Calculated properties

Zr3O2Se3Te in Cm / MS-B86bl / density of electronic states g(E) within roughly 0.4 eV on either side of the Fermi level: 0.168 states/eV per atom
La5FeAg2, (010) film, about 12 Å thick (on the ordered crystal's own axes), with Y for the outermost La / LDA / E_vac − E_F: 3.4 eV
Ag3Au2 in C2/m, (001) surface, thickness t = 13.6 Å / r²SCAN / mean nearest-neighbor separation: 2.838 Å / slab thickness d between the centres of the outermost atoms: 12.51 Å / separation of the closest pair of atoms: 2.784 Å
Cd3PbSnSe2Te3 in C2 / r²SCAN / average nearest-neighbor distance around Pb (CN = 6): 3.159 Å / average nearest-neighbor distance around Cd (CN = 6): 3.012 Å
MnPbAg2Cl6 in R-3 / r²SCAN / bulk modulus B: 32 GPa
InPt5 in Cmmm, (010) surface, thickness t = 11.9 Å / HSE / calculated band gap: 0.0 eV
Rh6CuNiAl4 in I4/mmm / PBEsol+DMFT / calculated band gap: 0.0 eV
Zn2Pd12NbTa in I4/mmm / HSE / density of electronic states g(E) within roughly 0.4 eV on either side of the Fermi level: 0.247 states/eV per atom / polycrystalline shear modulus in the Voigt-Reuss-Hill approximation: 83.74 GPa / E_VRH: 217.7 GPa / ΔE_mix vs. P4/mmm TaPd6Zn and P4/mmm NbPd6Zn: 0.002 meV/atom / Poisson's ratio (Voigt–Reuss–Hill average): 0.300 / longitudinal wave velocity of the polycrystalline aggregate: 5.004 km s⁻¹
In6HgTe4 in P-1, (110) surface, 12.1 Å film / r²SCAN / mean nearest-neighbor separation: 2.964 Å / slab thickness d between the centres of the outermost atoms: 11.46 Å / separation of the closest pair of atoms: 2.857 Å
Ni2Fe3 in Pmna / PET-OMat-S (machine-learned potential) / heat of formation: 0.0 eV per atom
ZrCaP2 in R-3m, Sc_Zr defect, 1/7 substitution / GGA-PBEsol / density of electronic states g(E) within roughly 0.4 eV on either side of the Fermi level: 0.218 states/eV per atom
UB12 in Fm-3m / HISS / calculated band gap: 0.0 eV; vs experiment: band gap = 0 eV (a metal, no gap)